Simulation summary

SrIn2O4 in Pnma by HSE06 → atomic volume 13.2 Å3/atom; vs experimental value: volume 13.10 Å³/atom (diffraction)
MgHg2ZnGa6As6Se4 in Pm by r2SCAN+rVV10 → ΔH$_{f}$ -0.52 eV atom⁻¹
MgPdTeO6 in P-31c by r2SCAN → atomic volume 11.2 Å3/atom
ThCoGe2 in Cmcm by r2SCAN → atomic volume 18.8 Å3/atom
triclinic ZnCu$_{2}$GeTe$_{2}$S$_{2}$ in #1, (1$\bar{1}$1) surface plane by r2SCAN+rVV10 (remark: may be polar) → surface energy per unit area 0.59 J/m²
orthorhombic ZnCdSiO$_{4}$ in #62 by r2SCAN → bulk modulus B$_{0}$ 133 GPa
TaNbC2 in R-3m, neutral C vacancy by r2SCAN → net magnetic moment of the vacancy supercell relative to the pristine supercell 0.00 Bohr magnetons
vacancy-ordered double perovskite HfCs$_{2}$Cl$_{6}$ by HSE06 → theoretical smallest direct band-gap energy E$_{g}$,dir 5.54 eV; vs experimental value: optical gap 5.6 eV (powder, photoluminescence excitation maximum of the intrinsic 375 nm emission)
monoclinic Ti$_{8}$N$_{9}$ in #12 by r2SCAN → total magnetic moment per atom 0.00 μB per atom
CoMnO2 in R-3m, u: Mn 4 by r2SCAN+U with 4 eV on Mn → overpotential for the oxygen evolution reaction (OER) 0.56 V, ΔG_O* − ΔG_OH* 1.79 eV, OH adsorption free energy 1.39 eV
rhombohedral MgBiO$_{3}$ in #146 by HSE06 → theoretical smallest direct band-gap energy E$_{g}$,dir 2.63 eV, theoretical band gap including spin-orbit coupling 1.98 eV
cubic Lu$_{3}$GdO$_{6}$ in #206 by r2SCAN → atomic volume 14.3 Å3/atom
cubic GeAs$_{2}$O$_{7}$ in #205 by r2SCAN → total magnetic moment per atom 0.00 μB per atom
hexagonal WFeN$_{2}$ in #194, double counting: following, kelvin: 600 by PBEsol+DMFT at 600 K → minimum of the magnetic-ion character at the VBM and at the CBM (DMFT, 0 if gapless or if the gap is set by a wide band) 53 %
monoclinic Au$_{4}$Pt$_{10}$W in #12 by r2SCAN → ΔH$_{f}$ -0.06 eV atom⁻¹
cubic Ni$_{7}$Si in #225, (331) surface plane by PBEsol → surface energy per unit area 2.56 J/m²
Cs3Li2CuSeS2 in P21/m by HSE06 → theoretical smallest direct band-gap energy E$_{g}$,dir 3.18 eV, theoretical band gap including spin-orbit coupling 3.11 eV
triclinic Sc$_{8}$CaSiS$_{10}$ in #1, compare: mixture by BEEF-vdW → DFT formation energy E$_{form}$ (BEEF-vdW) -1.854 eV atom⁻¹, BEEF-vdW ensemble standard deviation of the formation energy 0.164 eV atom⁻¹, ensemble spread of the energy of decomposition into competing phases 19 meV per atom, ensemble fraction with E < E(competing-phase mixture) 2 %
tetragonal PbPd$_{2}$Rh$_{2}$Mg$_{3}$ in #123 by r2SCAN → atomic volume 16.2 Å3/atom
monoclinic Nb$_{2}$BiS$_{4}$ in #12 by r2SCAN+rVV10 → rigidity modulus 27 GPa, tensile modulus 71 GPa
NaInGeSe4 in I222 by r2SCAN+rVV10 → density 4.48 g/cm3, decomposition energy (negative if stable) 21 meV per atom, cohesive energy per atom 3.35 eV atom⁻¹
tetragonal WFe$_{4}$MgSr$_{8}$O$_{20}$ in #85 by r2SCAN+U → density 5.70 g/cm3, decomposition energy (negative if stable) 5 meV per atom, total DOS at the Fermi energy 0.05 per eV per atom
hexagonal Ta$_{2}$O$_{5}$ in #191 by r2SCAN → total magnetic moment per atom 0.00 μB per atom
triclinic Bi$_{6}$Rb$_{2}$O$_{3}$S$_{6}$Cl$_{2}$ in #2 by HSE06 → theoretical bandgap 1.37 eV
LiFeO2 in P63mc, ion: Li, by: vacancy, directions: 1 by HSE06 (on a learned potential's structures, which DFT didn't relax again where its forces were small, with any size correction from that potential's own relaxations, and in HSE06's lattice) → HSE06 hybrid-functional diffusion barrier of lithium vacancies along the easiest route 0.19 eV
rhombohedral Cu$_{3}$Ca in #166, (10$\bar{1}$1) surface plane by r2SCAN → WF 2.79 eV
orthorhombic Sc$_{2}$SeS$_{2}$ in #71, (011) surface plane by r2SCAN → ionization energy 6.22 eV
tetragonal Cu$_{2}$RuTi$_{2}$ in #139, (105) surface plane by r2SCAN → WF 4.35 eV
KAl3Ge in P4/nmm by r2SCAN+rVV10 → rigidity modulus 21 GPa, tensile modulus 54 GPa
tetragonal Cu$_{2}$Mg$_{3}$ in #136, (100) surface plane by r2SCAN → surface energy per unit area 1.16 J/m²
tetragonal AlRe$_{5}$WV$_{3}$ in #139, (100) surface plane by r2SCAN → WF 4.94 eV
hexagonal NiTbSiH$_{2}$ in #194 by r2SCAN → atomic volume 11.2 Å3/atom